| Formula | Space group | Theory | Bulk elastic modulus [GPa] | experiment |
|---|---|---|---|---|
| pyrochlore NaSbO3 | - | r²SCAN | 128 | - |
| MnHfN2 (manganese hafnium nitride) | I41/amd | r²SCAN | 196 | - |
| SmVO4 (samarium vanadium oxide) | P21/c | r²SCAN | 117 | SmVO4 (I41/amd): bulk modulus = 129 GPa (powder, high-pressure X-ray diffraction in methanol-ethanol-water) |
| Cr3GeC | Cmcm | r²SCAN | 139 | - |
| KNa3Be2I8 (potassium sodium beryllium iodide) | Pmc21 | r2SCAN+rVV10 | 13 | - |
| Na12MgTe3F8 | I-43m | r²SCAN | 34 | - |
| ScAlMoO6 (scandium aluminum molybdenum oxide) | P321 | r2SCAN+U | 193 | - |
| Nb6GaTe (niobium gallium telluride) | Pm-3 | PBEsol | 182 | - |
| LiTi3N4 (lithium titanium nitride) | R-3m | r²SCAN | 190 | - |
| praseodymium gallium garnet (Pr3Ga5O12) | - | PBEsol | 162 | - |